DFT-PBE gives a (11-20)-oriented surface of hexagonal O$_2$RbSc (P6$_3$/mmc) (6.6 Å thick film) a mean nearest-neighbor separation of 2.195 Å, a slab thickness d between the centres of the outermost atoms of 6.605 Å and a closest atom–atom distance of 1.965 Å.
RPBE predicts that the (110) surface of TiCoCuAl (P4mm) (9.9 Å film) has a mean density of states in a window of roughly ±0.2 eV centred on E$_F$ of 0.804 states/eV per atom.
DFT-r2SCAN predicts that a germanium atom occupying a silicon lattice site (Ge$_{Si}$) in C40 vanadium disilicide (5.56% Ge-doped) has a cell parameter a of 4.546 Å, a unit-cell parameter c of 6.340 Å, an average distance from the dopant site to its 10 nearest neighbors of 2.592 Å and a lattice volume change on a per-atom basis of 0.824 %.
DFT-PBE predicts that a gallium atom occupying a silicon lattice site (GaSi) (site 2 of 5) in monoclinic C$_4$GeSi$_5$ (Cm) (site fraction 1/15) (remark: doubtful: the k-mesh, or the interpolation on it, may be too coarse) has a mean density of states in a window of roughly ±0.4 eV centred on E$_F$ of 0.050 states/eV per atom.
MACE-MPA-0 (machine-learned potential) predicts that vacancy-ordered double perovskite rubidium hexachlorostannate (Fm-3m) has a cell volume per atom of 31.5 Å³/atom. Experimentally, it has a volume of 28.94 Å³/atom (diffraction).
DFT-PBE predicts that a sheet of BeSiCS (remark: doubtful) has an E$_{vac}$ − E$_{VBM}$ of 4.87 eV.
DFT-PBE predicts that a (0 1 0)-oriented surface of monoclinic AuCoSe$_4$ (P2$_1$/c) (9.0 Å thick film) has a WF of 5.07 eV.
DFT (LDA) predicts that a tantalum atom occupying a titanium lattice site (TaTi) (site 3 of 3) in orthorhombic NiSi$_4$Ti$_3$ (Pmc2$_1$) (16.7% Ta-doped) has a mean density of states in a window of roughly ±0.4 eV centred on E$_F$ of 0.553 states/eV per atom.
DFT-PBEsol gives a lead atom occupying a gallium lattice site (PbGa) in trigonal AlCu$_2$GaO$_4$ (P-3m1) (site fraction 1/4) a cell parameter a of 2.987 Å, a unit-cell parameter c of 11.45 Å, an average distance from the dopant site to its 6 nearest neighbors of 2.214 Å and a lattice volume change on a per-atom basis of 5.987 %.
HSE06@PBE gives a (1 1 0)-oriented surface of orthorhombic BC$_2$N (P222$_1$) (10.2 Å thick film) an EA of 4.76 eV.
DFT-PBE predicts that a (10-11)-oriented surface of brizziite (sodium antimonate) (13.5 Å thick film) has a surface energy of 0.92 J/m².
DFT (LDA) predicts that the (11-20) surface of Co2PBr (P-6m2) (8.0 Å film) (remark: doubtful: it includes the strain energy of another functional's geometry) has a surface energy of 1.32 J/m².
DFT-PBEsol predicts that cubic BGa$_3$P$_4$ (P-43m) has an estimated Vickers hardness (empirical correlation) of 9.779 GPa, a polycrystalline longitudinal elastic wave velocity v$_l$ of 6.782 km/s, a transverse acoustic velocity v$_T$ in polycrystalline form of 4.004 km/s and a Debye temperature from elastic wave velocities of 507.1 K.
SCAN gives the neutral silicon vacancy (VSi) (site 1 of 5) in trigonal CSi$_5$ (P3m1) (24-atom supercell, Si-rich conditions) (remark: doubtful: it includes the strain energy of another functional's geometry) a formation energy E$_f$ of 2.79 eV.
EAM (force field) predicts that Ti3Ag (Imm2) has a mixing enthalpy (reference states: Ti and Ag, both in space group P63/mmc) of -7.999 meV atom⁻¹.
revPBE+D3(BJ) gives K3Zn2HgSb3 (R32) a cell volume per atom of 31.8 Å³/atom.
r²SCAN+rVV10 predicts that monoclinic S$_3$SeSnV (P2$_1$/m) has a calculated band-gap energy of 0.00 eV.
DFT-PBEsol predicts that a (1 1 0)-oriented surface of cubic potassium antimonide (8.9 Å thick film) has an E$_{vac}$ − E$_{VBM}$ of 2.84 eV. In the lab, K3Sb (phase not stated) shows an ionisation energy of 2.6 eV (film, photoelectric threshold energy, photoemission threshold).
PBEsol+D3(BJ) predicts that a (0 0 1)-oriented surface of alpha-magnesium hydride (P4$_2$/mnm) (18.0 Å thick film) has an E$_{vac}$ − E$_{VBM}$ of 5.34 eV.
PBE+D3(BJ) gives a 2D sheet of monoclinic Pt$_2$Se$_6$V (C2/m) (1-layer slab) a cleaving energy of 0.68 J/m².
DFT-PBE predicts that a nitrogen atom occupying an oxygen lattice site (NO) (site 4 of 5) in monoclinic titanium orthosilicate (TiSiO$_4$) (C2) (site fraction 1/24) has a cell parameter a of 9.374 Å, a cell length b of 5.313 Å, a unit-cell parameter c of 9.294 Å, an average distance from the dopant site to its 2 nearest neighbors of 1.698 Å and a lattice volume change on a per-atom basis of 2.086 %.
HSE06@PBE predicts that trigonal MgS$_2$SeZn$_2$ (P3m1) has a calculated maximum gap around the Fermi energy of 2.885 eV and a calculated highest occupied to lowest unoccupied eigenvalue gap of 2.885 eV.
DFT-PBE predicts that monoclinic Al$_2$CoNi (P2$_1$) has a cell parameter a of 4.618 Å, a cell length b of 4.612 Å, a unit-cell parameter c of 4.623 Å, a density ρ of 5.788 g/cm^3, a mean nearest-neighbor separation of 2.405 Å and a lattice angle β of the conventional cell of 90.23 deg.
WC gives a thin film exposing the (001) face of AgZr$_2$ (t ≈ 12 Å, outermost Zr atoms replaced with Hf) a WF of 3.39 eV.